Calculated properties

We ran rigid-ion Morse (force field) on Sr4Zr3O10 (I4/mmm) and found that its lowest q = 0 optical phonon frequency ν_opt (minus sign if imaginary) is 54.40 cm-1. We ran PBEsol on Mn2FeAl3 (P4/mmm) (-1% (001) biaxial strain) and found that its magnetic moment per atom is 0.0 Bohr magnetons per atom. We ran HISS on ReRu2Sb (I4/mmm) and found that its D(E) averaged from about 0.2 eV below to about 0.2 eV above EF is 0.599 states/eV per atom and its average Fermi velocity is 4.178 10⁵ m/s. When CuInSn (F-43m) (uniaxial strain ε = -1% along [100]) is calculated with r2SCAN, the crystal density is 7.700 g/cm^3, the mean nearest-neighbor separation is 2.743 Å, the distance from copper to the closest atom in its first coordination shell is 2.742 Å and the maximum distance from Cu to its first-shell neighbors is 2.759 Å. We ran PBEsol on CdPb4S5 (I4/mmm) (+2% axial strain along [100] at fixed cross-section) and found that its electron band mass is 0.24 m_e. When calcite-type FeBO3 (uniaxial strain ε = -2% along [0001]) is calculated with PBEsol, the volume is 9 Å³ per atom. In experiments on unstrained FeBO3 (R-3c), the volume is 8.95 Å³/atom (diffraction). When CaAgF4 (I4/mcm) is calculated with SevenNet-l3i5 (machine-learned potential), the lowest q = 0 optical phonon frequency ν_opt (minus sign if imaginary) is 84.14 cm-1. We ran PBEsol on IrHgO4 (P2/m) (remark: without LO-TO splitting) and found that its ω_max(Γ) is 609 cm-1. When La3Y2ScO9 (P3m1) is calculated with HSE06, the a-axis length is 3.759 Å, the lattice parameter c is 17.74 Å, the crystal density is 5.993 g/cm^3 and the mean nearest-neighbor separation is 2.294 Å. We ran CHGNet 0.3.0 (machine-learned potential) on C15 UAl2 (uniaxial strain ε = +3% along [001]) and found that its ΔE vs. the undeformed cell is 1.523 meV per atom and its σ (uniaxial, tension positive) is 0.988 GPa. We ran SevenNet-l3i5 (machine-learned potential) on Sc4RuCo3 (P4/mmm) and found that its Voigt–Reuss–Hill shear modulus is 30.58 GPa, its VRH Young's modulus is 84.96 GPa, its C11 is 201.5 GPa, its C12 is 95.57 GPa, its C13 is 91.79 GPa and its C33 is 190.4 GPa. We ran RPA@r²SCAN on hexagonal Cr2N and found that its ΔHf is -0.4 eV/atom. Experimentally, it has a formation enthalpy of -25.2 kcal/mol (298 K).